Formula	Symmetry	Case	Functional	Remark	Result	measured
TaMoSe4	P-6m2	neutral Mo-on-Ta antisite, under -0.75% of biaxial strain in the (0001) plane, 24-atom cell	PBE+D3(BJ)	doubtful	density of states within about 0.4 eV of the Fermi level 0.323 states/eV per atom	-
Si2CGe	Pmn21, no. 31	-	PET-OMat-S (machine-learned potential)	-	volume 15.1 Å³/atom	-
β-NaS	P63/mmc	-	PET-MAD-S 1.6 (machine-learned potential)	-	formation energy -1.04 eV/atom	formation enthalpy -398 kJ/mol for Na2S2 (powder, 298.15 K, experimental value quoted from the National Bureau of Standards tables)
AuCuIn2 intermetallic	P-3m1, no. 164	(10-10)-oriented surface, film thickness 10.9 Å	DFT (PBEsol)	-	work function 4.02 eV	-
niobium phosphide (NbP)	I41md, no. 109	(110)-oriented surface, film thickness 3.5 Å	DFT (PBEsol)	-	work function 4.34 eV	-
Na3LiF4 (sodium lithium fluoride)	Pm-3m, no. 221	-	PET-MAD-S 1.6 (machine-learned potential)	doubtful: the cell and its end members may not have kept one structure	energy of mixing from LiF and NaF in the Fm-3m structure 50.82 meV/atom	-
cadmium telluride (CdTe)	-	(110)-oriented surface, film thickness 4.6 Å	DFT (r2SCAN)	-	ionization energy 5.56 eV	ionisation energy 5.78 eV ((110) face, photothreshold)
gallium phosphide (GaP)	-	(110)-oriented surface, film thickness 5.8 Å	HSE06@PBE	-	electron affinity 4.71 eV	electron affinity 3.74 eV ((110) face, photoemission ionisation energy less the band gap)